Simulation summary

formula & space group & case & observed & functional & remark & result \\
\hline
In$_{4}$SnSe$_{7}$ & P$\bar{3}$m1 & - & - & optB88-vdW & - & E$_{form}$ -0.55 eV atom⁻¹ \\
Ga$_{2}$InScN$_{4}$ & P4/mmm & - & - & LDA & - & average DOS within approximately ±0.2 eV of the Fermi level 0.093 states/eV per atom \\
GaPtZrLi & F$\bar{4}$3m & - & - & PBEsol & - & optical extinction coefficient at a wavelength of 193 nm 2.762; isotropically averaged refractive index n(λ → ∞) 4.196; double refraction (n$_{e}$ − n$_{o}$) 0.000 \\
NbHf$_{5}$C$_{3}$ & P31m & - & - & SCAN+rVV10 & - & E$_{form}$ -0.71 eV atom⁻¹ \\
Cd$_{2}$GeSiN$_{4}$ & I$\bar{4}$2m & biaxially strained by -1.5% in the (001) plane & - & MS-B86bl & - & electron band mass 0.15 m_0 \\
C$_{4}$SeS$_{5}$ & Pc & 2 GPa & - & r2SCAN+D3(BJ) & - & cell volume per atom 17.5 A^3/atom \\
SnAgY & P6$_{3}$mc & biaxially strained by +2.4% in the (0001) plane & - & SevenNet-0 (machine-learned potential) & - & total energy per atom referenced to zero strain 10.12 meV atom⁻¹; mean in-plane stress σ$_{∥}$ (positive = tensile) 2.654 GPa \\
CoRu$_{3}$Mn & I4mm & - & - & PBEsol & not the ground state & average DOS within approximately ±0.2 eV of the Fermi level 1.228 states/eV per atom; near-E$_{F}$ spin polarization 2.72 %; max. atomic spin moment m$_{s}$ 0.891 μB \\
CdPb$_{4}$S$_{2}$Se$_{3}$ & R3m & 8 GPa & - & r2SCANh & doubtful & calculated smallest direct gap 0.740 eV \\
YNiCu & Pmma & +2% biaxial strain in the (100) plane & - & PBEsol & - & average DOS within approximately ±0.2 eV of the Fermi level 0.621 states/eV per atom; total energy per atom referenced to zero strain 3.048 meV atom⁻¹; mean in-plane stress σ$_{∥}$ (positive = tensile) 1.637 GPa \\
Mn$_{5}$Li$_{7}$O$_{12}$ & P2/m & biaxially strained by -2% in the (100) plane & - & PBEsol & - & maximum first-shell bond length around manganese 1.956 Å; relative change in the (100) interplanar spacing 1.078 % \\
Zn$_{2}$Ca$_{2}$Sr$_{3}$Ba$_{5}$ & I4mm & I4mm chemical order, 53% hetero-pairs & - & rev-vdW-DF2 & doubtful: it includes the strain energy of another functional's geometry & configurational energy (Imm2 ordering taken as zero) 10.57 meV atom⁻¹ \\
NiScC$_{2}$ & Amm2 & - & - & HSE06 & - & average DOS within approximately ±0.2 eV of the Fermi level 0.169 states/eV per atom; average v$_{F}$ 5.332 10⁵ m/s \\
Mn$_{4}$Ca$_{4}$P$_{4}$CN$_{3}$ & I4mm & - & - & HSE06 & - & magnetic moment per atom 0.54 μB per atom \\
SrSbO$_{3}$ & C2/m & - & - & HSE06 & - & calculated energy gap 1.89 eV \\
In2Al6AsPSb6 & Cm & -1.5% biaxial strain in the (001) plane & - & HSE06 & - & calculated energy gap 0.75 eV \\
CdN4H8Cl2 & C2/m & - & - & DD-r2SCANH & - & absorption edge at α = 10 μm⁻¹ 8.348 eV; power reflection coefficient at 589 nm 5.587 %; n(589 nm) 1.619; optical extinction coefficient at a wavelength of 589 nm 0.000; n(193 nm) 1.773; optical extinction coefficient at a wavelength of 193 nm 0.000 \\
V$_{2}$Hf$_{3}$C$_{3}$N$_{2}$ & I4/mmm & - & - & HSE06 & - & cell volume per atom 10.8 A^3/atom \\
GaIn$_{3}$P$_{3}$Sb & Cm & -1.5% uniaxial deformation along [010] & - & HSE06 & - & calculated energy gap 0.18 eV \\
InNi$_{3}$ & P6$_{3}$/mmc & 12 GPa & InNi3 (P63/mmc) at ambient pressure: band gap = 0 eV (a metal, no gap) & HSE12s & - & calculated energy gap 0.00 eV \\
As$_{2}$Ga$_{2}$S$_{3}$Te$_{3}$ & R3m & - & - & PET-MAD-S 1.6 (machine-learned potential) & doubtful: it includes the strain energy of another functional's geometry & E$_{form}$ -0.24 eV atom⁻¹ \\
Ru3RhCo6 & P3m1 & - & - & PBEsol & doubtful & magnetic moment per atom 0.63 μB per atom \\
TaCsCl$_{6}$ & C2/m & - & - & PBEsol & without LO-TO splitting & ω$_{max}$(Γ) 372 1/cm \\
Fe$_{4}$C$_{2}$AsSe & P$\bar{6}$m2 & - & - & MACE-MPA-0 (machine-learned potential) & - & bulk modulus B$_{0}$ 107 GPa \\
Sn$_{2}$GeSi & R$\bar{3}$m & biaxially strained by -1.2% in the (11$\bar{2}$0) plane & - & r2SCAN & - & unit-cell parameter c 41.87 Å; density 5.083 g/cm^3; average nearest-neighbor distance 2.586 Å; shortest Sn nearest-neighbour distance 2.596 Å; maximum first-shell bond length around tin 2.725 Å; relative change in the (11$\bar{2}$0) interplanar spacing 0.908 % \\
WGaBr6 & F-43m & - & - & WC & - & cell volume per atom 31.0 A^3/atom \\
PbY$_{3}$C & Pm$\bar{3}$m & (110) biaxial strain, ε$_{∥}$ = +1.6%, ε$_{⊥}$ = 0 & - & TM & - & average DOS within approximately ±0.2 eV of the Fermi level 0.490 states/eV per atom; total energy per atom referenced to zero strain 7.299 meV atom⁻¹; mean in-plane stress σ$_{∥}$ (positive = tensile) 3.107 GPa \\
MnCuRbTe$_{2}$ & I$\bar{4}$m2 & - & - & HSE12s & - & max. atomic spin moment m$_{s}$ 4.540 μB \\
cuprite Cu$_{2}$O & - & - & hole mass = 0.575 m_e (cuprite, time-resolved cyclotron resonance) & PBEsol & - & orientationally averaged effective hole mass (harmonic average) 0.325 m_0 \\
MnMg$_{2}$N$_{3}$ & P$\bar{1}$ & -1% uniaxial deformation along [001] & - & PBEsol & - & a 5.174 Å; unit cell dimension b 5.315 Å; unit-cell parameter c 5.842 Å; density 3.460 g/cm^3; average nearest-neighbor distance 1.843 Å; shortest N nearest-neighbour distance 1.678 Å \\
FeTiSb & P6$_{3}$mc & - & - & r2SCAN+SOC & doubtful & magnetic moment per atom 0.40 μB per atom \\
SrPbCu4O6 & C2/m & - & - & HSE06 & - & calculated energy gap 0.00 eV \\